Computed values

Sn3Ge3P2N6 [P-6] by PBEsol => enthalpy of formation 0.22 eV atom⁻¹
rhombohedral ordered Cd₀.₇₅Hg₀.₂₅Se₀.₂₅Te₀.₇₅ [R3m, No. 160] by PET-MAD-S 1.6 (machine-learned potential) => enthalpy of formation -0.51 eV atom⁻¹
rhombohedral TiZrNO [R3m, No. 160] by rSCAN (remark: doubtful: it includes the strain energy of another functional's geometry) => enthalpy of formation -2.33 eV atom⁻¹
layered lithium cobalt dioxide by PBEsol => enthalpy of formation -1.58 eV atom⁻¹; vs expt.: formation enthalpy = -678.1 kJ/mol (powder, 298 K, high-temperature oxide melt drop solution calorimetry)
monoclinic ordered Sc₀.₅In₀.₅N [Cm, No. 8] by PBEsol => enthalpy of formation -0.93 eV atom⁻¹
rhombohedral ordered SnSe₀.₅Te₀.₅ [R3̄m, No. 166] by PBEsol => enthalpy of formation -0.37 eV atom⁻¹
monoclinic NbHfS₄ [P2/m, No. 10] by PBE (remark: doubtful: it includes the strain energy of another functional's geometry) => enthalpy of formation -1.26 eV atom⁻¹
monoclinic ordered Zr₀.₅Ti₀.₅GeSi [C2, No. 5] by PBEsol => enthalpy of formation -0.58 eV atom⁻¹
Ga8PAs7 [Cm] by r²SCAN => enthalpy of formation -0.46 eV atom⁻¹
orthorhombic ordered Nb₀.₈Ta₀.₂W₀.₄Mo₀.₆ [Amm2, No. 38] by PBE => enthalpy of formation -0.06 eV atom⁻¹
orthorhombic SnMg₂S₃ [Immm, No. 71] by PBEsol => enthalpy of formation -1.08 eV atom⁻¹
Zr4Ru2N [Fd-3m] by LDA (remark: doubtful: it includes the strain energy of another functional's geometry) => enthalpy of formation -1.02 eV atom⁻¹